Benchmark for rock-salt CoO (Fm-3m)

Poisson's ratio. Calculations give 0.314 with PET-OMat-S (machine-learned potential). In the lab it is 0.328 (rock salt, single crystal, 300 K, Hill average from single-crystal constants, resonance).

Néel temperature. Calculations give 283 K with r2SCAN+U fit to orders, Monte Carlo and 420 K with r2SCAN linear response, Monte Carlo. Measurements give 292 K (MgO type) and 289 K (rock-salt).

C12. Calculations give 114.5 GPa with PET-OMat-S (machine-learned potential) and 115 GPa with r2SCAN. In the lab it is 146.99 GPa (single crystal, 298 K), 144 GPa, 143.6 GPa and 147 GPa (rock salt, single crystal).

Lattice constant a. Calculations give 4.294 Å with RPBE, 4.295 Å with B3LYP, 4.25 Å with HSE06, 4.285 Å with BEEF-vdW, 4.159 Å with PBEsol, 4.25 Å with PBE0, 4.216 Å with r2SCAN+rVV10, 4.234 Å with r2SCANh, 4.202 Å with HSEsol, 4.222 Å with r2SCAN+D4, 4.226 Å with revTPSS, 4.23 Å with r2SCAN, 4.358 Å with vdW-DF2 and 4.235 Å with r2SCAN0. Measurements give 4.25 Å (rock salt), 4.267 Å (NaCl type, defective or distorted structure), 4.261 Å and 4.28 Å (rock salt).

Debye temperature. Calculations give 513.4 K with PET-OMat-S (machine-learned potential). Measurements give 514 K (NaCl type, from elastic constants).

C11. Calculations give 406.8 GPa with r2SCAN and 257.7 GPa with PET-OMat-S (machine-learned potential). In the lab it is 256 GPa.

Grüneisen parameter at 300 K. Calculations give 1.55 with a learned potential, quasi-harmonic to first order, on a structure that the potential relaxed and DFT didn't. In the lab it is 2.156 (rock salt, single crystal, 295 K, ultrasonic pulse), 2.195 (rock salt, single crystal, 300 K, resonance) and 2.175 (rock salt, single crystal, 303 K, ultrasonic pulse).

Shear modulus. Calculations give 69 GPa with r2SCAN, 80 GPa with r2SCAN+U and 68.9 GPa with PET-OMat-S (machine-learned potential). In the lab it is 72.18 GPa (rock salt, single crystal, 303 K, Hill average from single-crystal constants, ultrasonic pulse).

Young's modulus. Calculations give 181.1 GPa with PET-OMat-S (machine-learned potential), 185 GPa with r2SCAN and 210 GPa with r2SCAN+U. Measurements give 170 GPa (before the drop near the Néel temperature), 186 GPa (cubic, polycrystal, 293 K) and 191 GPa (polycrystal, 298 K).

Transverse speed of sound. Calculations give 3.305 km/s with PET-OMat-S (machine-learned potential). In the lab it is 3.343 km/s (rock salt, single crystal, 300 K, Hill average from single-crystal constants, resonance) and 3.32 km/s (293 K).